Na2ZnGe2Se6 (I4/mcm) by rev-vdW-DF2 => unit cell dimension a 7.785 Å, unit cell dimension c 18.869 Å; vs lab value: a = 7.757, c = 18.734 Å (293 K, diffraction)
chalcopyrite CuGaS2 (I-42d) by vdW-DF3-opt2 => unit cell dimension a 5.336 Å, unit cell dimension c 10.566 Å; vs lab value: a = 5.36 Å (298 K)
CsCl-type AuTm by HSE06+D3 => unit cell dimension a 3.473 Å; vs lab value: a = 3.516 Å (CsCl type, 298 K)
ZrCl4 (P2/c) by DFT-PBE => unit cell dimension a 7.011 Å, cell length b 8.353 Å, unit cell dimension c 6.349 Å, angle between the a and c axes 105.69 °; vs lab value: a = 6.361, b = 7.407, c = 6.256 Å (X-ray diffraction, on the paper's own axes)
β-AlCo by DFT-PBEsol => unit cell dimension a 2.824 Å; vs lab value: a = 2.862 Å (CsCl type)
Ba(IO3)2·H2O (C2/c) by HSEsol => unit cell dimension a 13.078 Å, cell length b 7.961 Å, unit cell dimension c 8.846 Å, angle between the a and c axes 131.15 °; vs lab value: b = 7.981 Å (single crystal, 295 K, single-crystal X-ray diffraction, on the paper's own axes)
L21 MnCo2Si by rev-vdW-DF2 => unit cell dimension a 5.600 Å; vs lab value: a = 5.62 Å (diffraction)
C15 ScAl2 (Fd-3m) by PBE+D3 => unit cell dimension a 7.488 Å; vs lab value: a = 7.58 Å (Cu2Mg type)
CuCrO2 (copper chromium oxide) (No. 166) by MS2 => unit cell dimension a 2.953 Å, unit cell dimension c 17.147 Å; vs lab value: a = 2.971, c = 17.074 Å (powder, 295 K, XRD)
WOF4 (P-1) by DFT-PBE (remark: it relaxed far from the starting structure) => unit cell dimension a 5.927 Å, cell length b 9.308 Å, unit cell dimension c 9.388 Å, lattice angle α 110.55 °, angle between the a and c axes 90.81 °, angle between the a and b axes 90.56 °
quartz-type GaAsO4 by DFT-HSE06 => unit cell dimension a 5.088 Å, unit cell dimension c 11.495 Å; vs lab value: a = 4.997, c = 11.386 Å (experimental value quoted from Cambon et al.)
CoGa3 intermetallic (No. 136) by DFT-PBE => unit cell dimension a 6.266 Å, unit cell dimension c 6.481 Å; vs lab value: a = 6.26, c = 6.48 Å (CoGa3 type, tP16)
CaAl2Si2O7(OH)2·H2O (No. 63) by DFT (LDA) => unit cell dimension a 5.745 Å, cell length b 8.727 Å, unit cell dimension c 12.985 Å; vs lab value: a = 5.854, b = 8.797, c = 13.139 Å (diffraction, on the paper's own axes)
wurtzite GaN (P63mc) by vdW-DF-cx => unit cell dimension a 3.193 Å, unit cell dimension c 5.205 Å; vs lab value: a = 3.19, c = 5.18 Å (2H)
malayaite (SnCaSiO5) by r2SCAN+D3 => unit cell dimension a 6.660 Å, cell length b 8.886 Å, unit cell dimension c 7.139 Å, angle between the a and c axes 113.35 °; vs lab value: a = 6.668 Å (X-ray diffraction, on the paper's own axes)
Ta3N5 (tantalum nitride) (No. 63) by OFR2 => unit cell dimension a 3.880 Å, cell length b 10.247 Å, unit cell dimension c 10.265 Å; vs lab value: a = 3.893, b = 10.264, c = 10.264 Å (diffraction, on the paper's own axes)